{"formula": "AgCu2PS4", "sg": "No. 31", "case": "Ag-site Ni, 1 out of 4", "xc": "DFT-PBEsol", "net spin moment of the cell [μB]": 1, "largest spin moment on one atom [μB]": 0.526}
{"formula": "Zr3Ti3SiAs2", "sg": "P-62m", "case": "(10-10) surface, 6.0 Å film", "xc": "DFT-HSE06", "calculated band gap [eV]": 0.00}
{"formula": "RbLiAg2Br4", "sg": "No. 23", "case": "Ag-site Zn, 1 out of 8", "xc": "BLYP", "net spin moment of the cell [μB]": 0.961, "largest spin moment on one atom [μB]": 0.288}
{"formula": "CoPdSi (100) surface", "sg": "No. 129", "case": "thickness t = 3.5 Å", "xc": "BEEF-vdW", "work function [eV]": 4.91}
{"formula": "VPt2SSe5", "case": "neutral Pt vacancy (next to 6 Se) in a sheet, 27-atom supercell", "xc": "DFT-HSE06", "calculated widest gap near the Fermi level [eV]": 1.073, "calculated gap between filled and empty levels [eV]": 1.073, "net spin moment of the cell [μB]": 3, "largest spin moment on one atom [μB]": 1.361}
{"formula": "Mg8TaNb3O18", "sg": "No. 143", "xc": "DFT-r2SCAN", "mean electron mass [electron masses]": 1.72}
{"formula": "ZrW2O8", "sg": "P-3m1", "xc": "HSE06+D3", "remark": "doubtful: the cell is unstable against strain in DFT", "elastic constant C44 [GPa]": 11.40, "Poisson's ratio (Hill average)": 0.296}
{"formula": "Hf5MoRu4 (101) surface", "sg": "No. 123", "case": "thickness t = 9.5 Å", "xc": "DFT-HSE06", "work function [eV]": 3.61}
{"formula": "TiCoSi (010) surface", "sg": "No. 11", "case": "thickness t = 3.6 Å", "xc": "DFT-PBEsol", "surface energy [J/m²]": 2.60}
{"formula": "RbNaO (100) surface", "sg": "No. 129", "case": "thickness t = 10.1 Å", "xc": "DFT-HSE06", "calculated smallest direct gap [eV]": 1.951}
{"formula": "Nb2CuC", "sg": "P63/mmc", "case": "Mo substituting for Nb, 1 in 16", "xc": "DFT-r2SCAN", "lattice constant a [Å]": 3.129, "lattice constant c [Å]": 13.09, "mean distance from the doped site to its 3 nearest neighbours [Å]": 2.094, "change in volume per atom [%]": -0.580}
{"formula": "MnFeSi2", "sg": "Fm-3m", "case": "Cu substituting for Mn, 1 in 8", "xc": "DFT-PBEsol", "density of states within about 0.4 eV of the Fermi level [states/eV per atom]": 0.651}
{"formula": "Y2Cu2O5 (100) surface", "sg": "No. 12", "case": "thickness t = 11.5 Å", "xc": "SevenNet-0 (machine-learned potential)", "surface energy [J/m²]": 0.60}
{"formula": "CrPt3", "sg": "No. 139", "xc": "DFT-HSE06", "density of states within about 0.4 eV of the Fermi level [states/eV per atom]": 0.743, "largest spin moment on one atom [μB]": 3.431, "lab value": "CrPt3 (Pm-3m): ordered moment 2.88 μB (for Cr, polarized neutron diffraction)"}
{"formula": "CuGe2As3 (010) surface", "sg": "No. 9", "case": "thickness t = 17.8 Å", "xc": "DFT-HSE06", "surface energy [J/m²]": 0.68}
{"formula": "Y6SiS5", "sg": "No. 12", "case": "Y-site In (site 1 of 2), 1 out of 18", "xc": "optPBE-vdW", "remark": "doubtful: it includes the strain energy of another functional's geometry", "substitution energy [eV]": 3.11}